Simulation summary

* HfSnTe4 (P4/mmm), at 1 GPa: GGA-PBEsol calculated energy gap 0.00 eV
* Cd3 Mg2 S4 Te1 (I-4m2, tetragonal): GGA-PBEsol (remark: doubtful) static εr 9.1
* Al2 Nb1 (I4/mmm, tetragonal), at 3 gigapascals: GGA-PBE electronic density of states near the Fermi level (within about 0.2 eV) 0.690 states/eV per atom, average vF 4.617 10⁵ m/s
* Al6 Ni1 Rh2 Ru3 (Cmmm, orthorhombic): PET-OMat-S (machine-learned potential) lowest ω_opt(Γ) (< 0 if imaginary) 117.8 cm^-1
* Mg4S3Te (Pm), +2.25% uniaxial strain along [010]: PW91 orientationally averaged effective hole mass (harmonic average) 0.740 m_0
* BaSrTi2O6 (P4/mmm): GGA-PBE calculated direct gap Eg,dir 2.073 eV [measured: BaSrTi2O6 (alloy, Pm-3m): smallest direct gap 3.96 eV (film, optical transmittance)]
* Cd2HfZrO6 (P4/mmm): GGA-PBEsol (remark: doubtful: it includes the strain energy of another functional's geometry) E_f -2.25 eV/atom
* Mo3 N6 Nb2 Ti1 (P3m1, trigonal): r²SCAN D_calc 8.195 g/cc, mean NN distance 2.174 Å, unit-cell edge length a 2.884 Å, c 17.04 Å, mean Ti-site bond distance (CN = 6) 2.129 Å
* O6 Si2 Ti1 (C222, orthorhombic), +2.4% biaxial strain in (100), no Poisson relaxation: LDA (remark: doubtful) energy difference ΔE with respect to the unstrained lattice 13.04 meV per atom
* K1 La1 O6 Sn2 (P4/mmm, tetragonal): r2SCAN+rVV10 electron effective mass 0.23 m_0
* Hf1 O6 Sr2 Zr1 (P4/mmm, tetragonal), at 6 gigapascals: LDA volume 13.2 Å³ per atom
* ordered Ge0.5Si0.5O2 (P21212, orthorhombic): LDA calculated direct gap Eg,dir 2.665 eV
* Mg1 O8 Sn1 Ta2 (Amm2, orthorhombic), lattice parameters set to MgSnV2O8 values: mBJ calculated energy gap 2.92 eV
* Bi2 S1 Se1 Te1 (R3m, rhombohedral): LDA calculated direct gap Eg,dir 0.654 eV
* B1 O4 V1 (Cmmm, orthorhombic), at 15 gigapascals: MACE-MPA-0 (machine-learned potential) (remark: doubtful: it relaxed to a cell whose proportions differ from the given one's by over 8%) volume 8.2 Å³ per atom
* 2H-SiC (P63mc, hexagonal), -1.5% strain along [0001], no Poisson relaxation: PET-OMAD-S (machine-learned potential) energy difference ΔE with respect to the unstrained lattice 4.139 meV per atom, uniaxial tensile stress (negative in compression) -8.663 GPa